{"formula": "trigonal tantalum niobium mercury carbide Ta4Nb2Hg3C3", "sg": "P-3m1", "xc": "r2SCAN", "net moment [μB per atom]": 0.00}
{"formula": "trigonal Te5O12F6(0001) surface", "sg": "P-3", "xc": "r2SCAN+rVV10", "semilocal ionisation energy [eV]": 9.85, "semilocal electron affinity [eV]": 7.47}
{"formula": "Mg(OH)Br", "sg": "Pnma", "xc": "r2SCAN+rVV10", "hole self-trapping energy [eV]": 0.47, "depth of the self-trapped hole's level [eV]": 1.71}
{"formula": "cubic nickel diphosphide", "sg": "Pa-3", "case": "no spin", "xc": "r2SCAN", "energy of formation [eV per atom]": -0.43, "experiment": "NiP2 (C2/c): formation enthalpy -40 kcal/mol (298 K)"}
{"formula": "monoclinic copper scandium sulfide CuScS2", "sg": "P2/m", "xc": "r2SCAN+rVV10", "volume [Å³ per atom]": 17.9, "experiment": "CuScS2 (P3m1): volume 18.40 Å³/atom (diffraction)"}
{"formula": "hexagonal W2BS2", "sg": "P63/mmc", "xc": "r2SCAN", "volume [Å³ per atom]": 15.9}
{"formula": "orthorhombic titanium aluminum germanide Ti5AlGe2", "sg": "Cmcm", "case": "He_i defect", "xc": "r2SCAN", "binding energy of one added He atom [eV]": -2.10, "volume that one added He atom takes up [Å³]": 5.0, "change of the cell's net moment with one He atom added [μB]": 0.00}
{"formula": "tetragonal intermetallic Ba2Bi(1 0 1) surface", "sg": "I4/mmm", "xc": "r2SCAN+rVV10", "surface energy [J/m²]": 0.52}